DFT results

Q: What does PBEsol give for AgCuCl2 [R-3m] (remark: without LO-TO splitting)?
A: The top optical phonon is 218 cm⁻¹.

Task: estimate the PET-MAD-S 1.6 (machine-learned potential) result for CsCl-type RuSi [Pm-3m] (-3% uniaxial strain along [110], other dimensions held) (remark: without LO-TO splitting).
Answer: top optical phonon 305 cm⁻¹

Task: estimate the PBE result for TiO₂ [P3₁21] (remark: without LO-TO splitting).
Answer: top optical phonon 953 cm⁻¹
In the lab, TiO2 (rutile, P42/mnm) shows a highest zone-centre phonon of 826 cm⁻¹ (Raman-active B2g mode).

Task: estimate the MACE-MPA-0 (machine-learned potential) result for rock-salt LaAs [Fm-3m] (-3% biaxial strain in the (001) plane, other dimensions held) (remark: without LO-TO splitting).
Answer: top optical phonon 157 cm⁻¹

Q: What does PBEsol give for GaAl₃N₄ [P4̄3m] (at 4 GPa) (remark: without LO-TO splitting)?
A: The top optical phonon is 719 cm⁻¹.

Q: What does PET-OMat-S (machine-learned potential) give for Ir2Ni6TiSi3 [Pm] (remark: without LO-TO splitting)?
A: The top optical phonon is 406 cm⁻¹.

Q: What does PBEsol give for Ga3AlN4 [P3m1] (remark: without LO-TO splitting)?
A: The top optical phonon is 757 cm⁻¹.

Q: What does PET-MAD-S 1.6 (machine-learned potential) give for Au₃Ag₃In₂ [Pmm2] (remark: without LO-TO splitting)?
A: The top optical phonon is 173 cm⁻¹.

Task: estimate the CHGNet 0.3.0+D3(BJ) (machine-learned potential) result for Sr₂NCl [R3̄m] (remark: without LO-TO splitting).
Answer: top optical phonon 303 cm⁻¹

Task: estimate the PET-OMat-S (machine-learned potential) result for ZnSnN₂ [R3̄m] (fixed ZnGeN₂ cell) (remark: without LO-TO splitting).
Answer: top optical phonon 649 cm⁻¹

Q: What does SevenNet-l3i5+D3(BJ) (machine-learned potential) give for 3R-MoS₂ [R3m] ((0001) plane strained biaxially by -0.75%) (remark: without LO-TO splitting)?
A: The top optical phonon is 462 cm⁻¹.
Experimentally, unstrained MoS2 (P63/mmc) has a highest zone-centre phonon of 470 cm⁻¹ (300 K, infrared reflectivity).

Task: estimate the PET-OMat-S (machine-learned potential) result for AgMnAs [P4/nmm] (remark: without LO-TO splitting).
Answer: top optical phonon 188 cm⁻¹

Task: estimate the PBEsol result for In₂AlGaSb₃As [Amm2] (remark: without LO-TO splitting).
Answer: top optical phonon 298 cm⁻¹

Q: What does PBEsol give for NaCl-type RbH ((001) plane strained biaxially by +0.75%) (remark: without LO-TO splitting)?
A: The top optical phonon is 450 cm⁻¹.

Task: estimate the MACE-MPA-0 (machine-learned potential) result for Cd₂SnMgO₄ [Pmm2] (remark: without LO-TO splitting).
Answer: top optical phonon 524 cm⁻¹

Q: What does PBEsol give for Sn2SSe [Pmm2] (-1.5% uniaxial strain along [010], other dimensions held) (remark: without LO-TO splitting)?
A: The top optical phonon is 108 cm⁻¹.

Q: What does rVV10 give for GeSb₂S₄ [R3m] (at 1.5 GPa) (remark: without LO-TO splitting)?
A: The top optical phonon is 285 cm⁻¹.

Task: estimate the MACE-MPA-0 (machine-learned potential) result for Sr₂RuNbO₆ [P4/mmm] (remark: without LO-TO splitting).
Answer: top optical phonon 586 cm⁻¹

Task: estimate the PET-OMAD-S+D3(BJ) (machine-learned potential) result for Cd2AsCl [P3m1] (+2.4% biaxial strain in the (0001) plane, other dimensions held) (remark: without LO-TO splitting).
Answer: top optical phonon 203 cm⁻¹

Task: estimate the PBE result for pyrargyrite Ag₃SbS₃ (at 1.5 GPa) (remark: without LO-TO splitting).
Answer: top optical phonon 323 cm⁻¹
Experiment gives Ag3SbS3 (R3c) at ambient pressure a highest zone-centre phonon of 322 cm⁻¹ (powder, 77 K, infrared absorption).

Q: What does rev-vdW-DF2 give for CdCl2 [R-3m] (+3% shear strain between [1-100] and [0001]) (remark: without LO-TO splitting)?
A: The top optical phonon is 224 cm⁻¹.

Task: estimate the PBEsol result for HfSnO₄ [Cmmm] ((001) plane strained biaxially by +0.8%) (remark: without LO-TO splitting).
Answer: top optical phonon 748 cm⁻¹

Task: estimate the MACE-MPA-0 (machine-learned potential) result for Sc₂LuAlO₆ [P6̄m2] (remark: without LO-TO splitting).
Answer: top optical phonon 763 cm⁻¹

Q: What does GFN1-xTB (tight binding) give for WZ InAs ((112̄0) plane strained biaxially by -1%) (remark: without LO-TO splitting)?
A: The top optical phonon is 237 cm⁻¹.
Experiment gives InAs (P63mc) a highest zone-centre phonon of 217.2 cm⁻¹ (nanostructure, 78 K, Raman scattering).

Task: estimate the PBE+D3(BJ) result for S [P3121] (remark: without LO-TO splitting).
Answer: top optical phonon 464 cm⁻¹
Experimentally, S (orthorhombic S8, Fddd) has a highest zone-centre phonon of 470 cm⁻¹ (powder, Raman).

Q: What does PBEsol give for zinc-blende SiGe [F-43m] (-0.75% biaxial strain in the (001) plane) (remark: without LO-TO splitting)?
A: The top optical phonon is 412 cm⁻¹.
Experiment gives Si0.5Ge0.5 (diamond-type random alloy, Fd-3m) a highest zone-centre phonon of 490 cm⁻¹ (film, 300 K, Raman scattering).

Q: What does PET-OMat-S (machine-learned potential) give for hexagonal close-packed Os (uniaxial ε_[112̄0] = +2%, ε_⊥ = 0) (remark: without LO-TO splitting)?
A: The top optical phonon is 198 cm⁻¹.

Q: What does SevenNet-l3i5 (machine-learned potential) give for C15 CaPd₂ (at 1.5 GPa) (remark: without LO-TO splitting)?
A: The top optical phonon is 243 cm⁻¹.

Task: estimate the MS2 result for a 2D slab of MoSe₂ (+3% equibiaxial in-plane strain) (remark: without LO-TO splitting).
Answer: top optical phonon 349 cm⁻¹

Q: What does PBEsol give for Ti₂N [P3̄m1] (remark: without LO-TO splitting)?
A: The top optical phonon is 592 cm⁻¹.

Q: What does SevenNet-0 (machine-learned potential) give for BaSrFeH6 [F-43m] (remark: without LO-TO splitting)?
A: The top optical phonon is 1662 cm⁻¹.

Task: estimate the PW91 result for CaF2-type NiSi₂ (remark: without LO-TO splitting).
Answer: top optical phonon 308 cm⁻¹